Simulation summary

- BeMg2P2 (P-4m2, no. 115): LAK volume 15.8 Å³ per atom
- Fe4O8PbSr (P31m, no. 157): r2SCAN largest atomic moment 3.46 μB, magnetisation 0.00 T, lead of parallel spins over the best other order -454 meV per magnetic atom
- CSi2ThV2 (P4/mmm, no. 123): r2SCAN formation energy -0.71 eV per atom
- Al5Na3P6 (P31m, no. 157): r2SCAN+rVV10 magnetic moment 0.00 μB per atom
- Mg9Tm (P4/m, no. 83): r2SCAN volume 23.3 Å³ per atom
- MnO3Sr (C2/c, no. 15): r2SCAN+U largest atomic moment 2.52 μB, magnetisation 0.00 T, lead of parallel spins over the best other order -103 meV per magnetic atom; vs observed: MnO3Sr (cubic perovskite, Pm-3m): ordered moment 2.6 μB (for Mn)
- C3Mo2Ti (P-3m1, no. 164): r2SCAN magnetic moment 0.00 μB per atom
- cubic AlKO2: DD-r2SCANH theoretical band gap 6.96 eV
- IIrTe2 (P21/c, no. 14): r2SCAN+D4 theoretical band gap 0.86 eV
- CoF3K (P4/mmm, no. 123): PBE largest atomic moment 2.49 μB, magnetisation 0.00 T, size of the spin polarisation at Fermi level 0.0 %; vs observed: ordered moment 3.33 μB (powder, for Co, neutron diffraction)
- Br2GeLa4S2Te (R3m, no. 160): r2SCAN+D4 density 5.03 g/cm³, energy above competing phases 47 meV/atom
- CoMgMn3Ni3 (Pmmm, no. 47): r2SCAN largest atomic moment 3.54 μB, magnetisation 1.65 T, size of the spin polarisation at Fermi level 96 %, lead of parallel spins over the best other order 54 meV per magnetic atom
- AcCdInO4 (Pnnm, no. 58): r2SCAN density 7.91 g/cm³, energy above competing phases 89 meV/atom, cohesive energy 4.89 eV/atom
- AsBaHMg (P4/nmm, no. 129): r2SCAN magnetic moment 0.00 μB per atom
- FeO6Rh2 (P42/mnm, no. 136): r2SCAN+U largest atomic moment 3.87 μB, magnetisation 0.00 T, size of the spin polarisation at Fermi level 0.0 %, lead of parallel spins over the best other order -22 meV per magnetic atom
- IrPd2Sb (F-43m, no. 216): r2SCAN volume 16.0 Å³ per atom
- MoSi (P213, no. 198): r2SCAN magnetic moment 0.00 μB per atom
- BiO2 (I41/amd, no. 141): r2SCAN+D4 volume 16.5 Å³ per atom; vs observed: BiO2 (P21/m): volume 23.80 Å³/atom (298 K, diffraction)
- Ra(N3)2 (C2/m), compare: mixture: BEEF-vdW formation energy in BEEF-vdW -0.120 eV per atom, spread of the formation energy over BEEF-vdW's ensemble 0.115 eV per atom, spread of the energy above the mixture of its competing phases 57 meV per atom, share of the ensemble in which it lies below the mixture of its competing phases 5 %
- Na2PtAs2 (Cmcm): r2SCAN+rVV10 bulk modulus 34 GPa
- Ag2GeSe4Sr (I222, no. 23): r2SCAN formation energy -0.80 eV per atom
- AcMgO6RaTa (R-3m, no. 166): r2SCAN formation energy -3.34 eV per atom
- CuGe2MnSr (I-4m2, no. 119): r2SCAN (remark: the magnetic order is undecided) magnetic moment 0.00 μB per atom
- K2Mn2O17V9 (P1, no. 1): r2SCANh magnetic moment 0.23 μB per atom